Simulation summary

Formula, Space group, Functional, Volume [Å³ per atom], observed
Ag8Mg3Ga4TaF28, P1, r2SCAN meta-GGA, 13.1, -
Cs2NaGaP2, Ibam, r2SCAN+rVV10, 28.6, -
Bi3SbTe6, P21/m, HSE06+D3, 32.7, -
Ti2AlGe3, Amm2, r2SCAN meta-GGA, 15.8, -
BiCd2AlO6, R3, r2SCAN meta-GGA, 12.4, -
Sr2NiRh3, R-3m, r2SCAN meta-GGA, 18.4, -
HfZrO4, Cmmm, r2SCAN meta-GGA, 12.7, -
Sr2CuO2Cl, R-3m, r2SCAN meta-GGA, 21.2, Sr2CuO2Cl (P3121): volume = 21.34 Å³/atom (diffraction)
ScNiRh, Imma, r2SCAN meta-GGA, 14.8, -
Ti3MoC3, Cmcm, r2SCAN meta-GGA, 11.2, -
HfCuSiAs, P4/nmm, r2SCAN meta-GGA, 15.9, -
pyrite-type MgTe2, Pa-3, r2SCAN+rVV10, 29.1, volume = 28.89 Å³/atom (diffraction)
Nd7Se8, Fm-3m, r2SCAN+rVV10, 27.7, -
Sc3BO6, Pnma, r2SCAN meta-GGA, 10.8, -
AgPd2Se3, P-3m1, r2SCAN meta-GGA, 20.5, -
perovskite KNiF3, -, r2SCAN meta-GGA, 12.9, -
Sc8CN3, R-3m, r2SCAN meta-GGA, 16.3, -
spinel NiRh2S4, -, r2SCAN+rVV10, 16.0, -
Sc4Ga2O, I4/mmm, r2SCAN+rVV10, 18.3, -
Mg2GaSbO6, R3, r2SCAN meta-GGA, 10.4, -
Mn5Ni8Sn3, R-3m, r2SCAN+rVV10, 13.2, -
LuY15Ag16Se32, P1, HSE06 hybrid DFT, 25.0, -
RaAg2S2, I4_1/amd, r2SCAN meta-GGA, 28.6, -
Ni2RhB, Cmcm, r2SCAN meta-GGA, 10.1, -